DFT results

When DyMn2Si2 in No. 139 is calculated with DFT (r2SCAN) (remark: 4f levels left out), the calculated band gap is 0.00 eV.
When ferroelectric LiTaO3 in R3c is calculated with DD-r2SCANH with spin-orbit coupling, the calculated band gap is 6.09 eV. Experimentally, it has a band gap of 4.7 eV.
When Mg3Rh3Ga in No. 107 is calculated with DFT (r2SCAN), the calculated band gap is 0.00 eV.
We ran DFT (r2SCAN) on RhIn2 in No. 123 and found that its calculated band gap is 0.00 eV.
We ran r2SCAN+rVV10 on Mg2Cd2TeSe3 in No. 5 and found that its calculated band gap is 1.97 eV.
When Ca2Al2O5 in Ima2 is calculated with hybrid DFT (HSE06), the calculated band gap is 5.31 eV.
When NdGaSb2 in I-42d is calculated with hybrid DFT (HSE06) (remark: 4f levels left out), the calculated band gap is 0.00 eV.
We ran hybrid DFT (HSE06) on KCdP in No. 129 and found that its calculated band gap is 1.27 eV.
When Ga2GeO5 in No. 2 is calculated with hybrid DFT (HSE06), the calculated band gap is 4.67 eV.
When V13Cr3 in Amm2 is calculated with DFT (r2SCAN), the calculated band gap is 0.00 eV.
We ran hybrid DFT (HSE06) on gallium(III) sulfide in No. 15 and found that its calculated band gap is 0.88 eV. Experiment gives Ga2S3 (Cc) a band gap of 3.2 eV.
When ZB indium phosphide is calculated with hybrid DFT (HSE06), the calculated band gap is 1.42 eV. As measured, it has a band gap of 1.35 eV (sphalerite, at Γ).
When NaCuTe in No. 129 is calculated with hybrid DFT (HSE06), the calculated band gap is 1.75 eV.
We ran r2SCANh on NiSi64 in No. 166 and found that its calculated band gap is 0.95 eV.
When Tl2Ca3O6 in Pbam is calculated with DFT (r2SCAN), the calculated band gap is 1.09 eV.
We ran HSEsol on Rb24BaCd7I40 in I-4m2 and found that its calculated band gap is 3.51 eV.
We ran DFT (PBEsol) on Nb5Pd4P4 in No. 87 and found that its calculated band gap is 0.00 eV.
We ran r2SCAN0 on Sr24Hf5SnO36 in P-3 and found that its calculated band gap is 6.42 eV.
We ran hybrid DFT (HSE06) on La3Pd8Bi4 in No. 225 and found that its calculated band gap is 0.00 eV.
We ran hybrid DFT (HSE06) on LaSc3Se6 in No. 11 and found that its calculated band gap is 1.05 eV.
When aluminum chloride in No. 12 is calculated with DFT (r2SCAN), the calculated band gap is 5.97 eV.
When HoCrO3 in Pnma is calculated with hybrid DFT (HSE06) (remark: 4f levels left out), the calculated band gap is 4.44 eV. In the lab, it shows a band gap of 3.29 eV (powder, UV-Vis diffuse reflectance).
We ran DFT (r2SCAN) on Er2AlTe in No. 63 (remark: 4f levels left out) and found that its calculated band gap is 0.00 eV.
When α-mercury sulfide is calculated with DD-RSH-CAM with spin-orbit coupling, the calculated band gap is 2.37 eV. In the lab, it shows a band gap of 2.0 eV.
We ran hybrid DFT (HSE06) on Ga2Ge2O7 in No. 15 and found that its calculated band gap is 4.73 eV.
When ScGa24Al7N32 in No. 1 is calculated with r2SCANh, the calculated band gap is 3.67 eV.
When Cu7Ge in No. 59 is calculated with DFT (r2SCAN), the calculated band gap is 0.00 eV.
We ran hybrid DFT (HSE06) on ordered Mg0.5Zn0.5Se in No. 122 and found that its calculated band gap is 3.01 eV.
When silver indium selenide in No. 166 is calculated with DFT (r2SCAN), the calculated band gap is 0.00 eV. Experiment gives AgInSe2 (chalcopyrite, I-42d) a band gap of 1.25 eV.
We ran an optimally tuned hybrid with spin-orbit coupling on osmium disilicide in No. 64 and found that its calculated band gap is 1.13 eV. In the lab, it shows a band gap of 1.4 eV (orthorhombic).
We ran DFT (r2SCAN) on BaSrAuN in No. 63 and found that its calculated band gap is 0.19 eV.
When Sc9Al3O2 in P-3m1 is calculated with DFT (PBEsol), the calculated band gap is 0.00 eV.